{"formula": "orthorhombic SrHf7", "sg": "Pmm2, No. 25", "xc": "DFT-PBEsol", "V/N [Å^3/atom]": 23.1}
{"formula": "SiGe", "sg": "Pmma", "xc": "LAK", "V/N [Å^3/atom]": 22.1}
{"formula": "t-HfO2", "case": "+2% biaxial strain in the (001) plane", "xc": "DFT-PBE", "V/N [Å^3/atom]": 11.7, "lab value": "unstrained HfO2 (P21/c): volume = 11.53 Å³/atom (diffraction)"}
{"formula": "trigonal W2Mo2S3Se5", "sg": "P3m1, No. 156", "xc": "PBE+D3(BJ)", "V/N [Å^3/atom]": 18.8}
{"formula": "trigonal SiSn", "sg": "P-3m1, No. 164", "xc": "DFT-PBE", "V/N [Å^3/atom]": 27.5}
{"formula": "rhombohedral Rh3Cu3Al2", "sg": "R-3m, No. 166", "case": "at 8 GPa", "xc": "DFT-PBE", "V/N [Å^3/atom]": 13.0}
{"formula": "trigonal TiNbAlC", "sg": "P-3m1, No. 164", "case": "-1.2% uniaxial strain along [1-100]", "xc": "PET-OMat-S (machine-learned potential)", "V/N [Å^3/atom]": 14.3}
{"formula": "covellite CuS", "sg": "P63/mmc", "xc": "r2SCAN+D3(BJ)", "V/N [Å^3/atom]": 16.4, "lab value": "volume = 16.82 Å³/atom (55 K, diffraction)"}
{"formula": "ScInN2", "sg": "P4/mmm", "xc": "RPBE+SOC", "V/N [Å^3/atom]": 12.6}
{"formula": "orthorhombic Na2GeO3", "sg": "Cmc2_1, No. 36", "xc": "MACE-MPA-0 (machine-learned potential)", "V/N [Å^3/atom]": 14.5, "lab value": "volume = 13.78 Å³/atom (diffraction)"}
{"formula": "trigonal Cd2SeTe", "sg": "P3m1, No. 156", "xc": "Stillinger-Weber (force field)", "V/N [Å^3/atom]": 30.7}
{"formula": "orthorhombic W2MoN3", "sg": "Amm2, No. 38", "xc": "DFT-PBEsol", "V/N [Å^3/atom]": 10.0}